Q: What does DFT (r2SCAN) give for ZnRh4Ge2 (P4/mmm)?
A: The E_form is -0.5 eV atom⁻¹.

Q: What does DFT (PBEsol) give for WMo3C4 (Pmm2)?
A: The E_form is -0.2 eV atom⁻¹.

Q: What does SCAN+rVV10 give for CdZnMgSe2Te (Cm) (remark: doubtful: it includes the strain energy of another functional's geometry)?
A: The E_form is -0.8 eV atom⁻¹.

Q: What does optB88-vdW give for Mg3IrNi2In3 (P-62m)?
A: The E_form is -0.2 eV atom⁻¹.

Q: What does DFT (PBEsol) give for Au3Li2CsBr6 (C2/m)?
A: The E_form is -0.9 eV atom⁻¹.

Task: estimate the DFT (r2SCAN) result for GeC2N2S2 (P-1) (remark: doubtful: it includes the strain energy of another functional's geometry).
Answer: E_form 0.2 eV atom⁻¹

Task: estimate the OFR2 result for AgCuPS4 (I-4) (remark: doubtful: it includes the strain energy of another functional's geometry).
Answer: E_form -0.2 eV atom⁻¹

Task: estimate the DFT (r2SCAN) result for VTa4CN4 (P3m1).
Answer: E_form -1.1 eV atom⁻¹

Q: What does hybrid DFT (HSE06) give for AlB3P2Sb2 (Cmm2) (remark: doubtful: it includes the strain energy of another functional's geometry)?
A: The E_form is 0.2 eV atom⁻¹.

Q: What does DFT (LDA) give for Ga3AlP2Sb2 (P3m1)?
A: The E_form is -0.2 eV atom⁻¹.

Task: estimate the DFT (LDA) result for Cd3ZnSeTe3 (R3m).
Answer: E_form -0.4 eV atom⁻¹

Q: What does DFT (r2SCAN) give for Ti3Ge (Pm-3m)?
A: The E_form is -0.4 eV atom⁻¹.

Q: What does DFT (LDA) give for In4Te3 (R-3m)?
A: The E_form is -0.3 eV atom⁻¹.
Measurements on In4Te3 (Pnnm) find a formation enthalpy of -235.5 kJ/mol (powder, 298.15 K, bomb calorimetry of the reaction with Te to InTe).

Task: estimate the GAM result for bismuth(III) arsenate (Pbcn) (remark: doubtful: it includes the strain energy of another functional's geometry).
Answer: E_form -1.2 eV atom⁻¹
As measured, BiAsO4 (phase not stated) has a formation enthalpy of -795.21 kJ/mol (298.15 K).

Task: estimate the WC result for AlNb2Ta (P4/mmm).
Answer: E_form -0.2 eV atom⁻¹

Task: estimate the PET-OMat-S (machine-learned potential) result for Hf2BTe (R-3m).
Answer: E_form -0.7 eV atom⁻¹